formula	symmetry	case	expt.	functional	remark	result
2H-zinc sulphide	-	substitutional Zr on the Zn site, 1 in 18	-	HSE06 hybrid DFT	doubtful: it includes the strain energy of another functional's geometry	substitution energy 1.02 eV
MgZrPdAg	F-43m	(110) surface, 4.6 Å film	-	TM	-	DOS within ~0.2 eV of E_F 0.994 states/eV per atom
SrBaGe₂N₄	No. 82	-	-	HSE06 hybrid DFT	-	hole conductivity effective mass (directional harmonic mean) 0.953 mₑ
zinc germanate	No. 148	-	volume = 13.41 Å³/atom (diffraction)	DFT (PBEsol)	-	atomic volume 13.3 A^3/atom
Cu₃AsTe₄	No. 121	substitutional Bi on the As site, 1 in 4	-	r2SCAN meta-GGA	-	a-axis length 6.010 Å; lattice parameter c 11.97 Å; mean dopant-site bond length (CN = 4) 2.927 Å; relative change in volume per atom 1.987 %
D011 nickel trialuminide	-	substitutional Fe on the Al site (3-fold site), 1 in 24	-	r2SCAN meta-GGA	-	DOS within ~0.4 eV of E_F 0.316 states/eV per atom; spin polarization near the Fermi level -6.88 %; net spin magnetization integrated over the cell 2.649 μB; highest spin magnetic moment among all atomic sites 2.701 μB
SnZrSe₄	No. 44	2D sheet, 1 layer	-	r²SCAN+rVV10	doubtful	ionization energy 5.71 eV
α-platinum(IV) oxide	No. 164	-	-	vdW-DF-C09	-	atomic volume 11.2 A^3/atom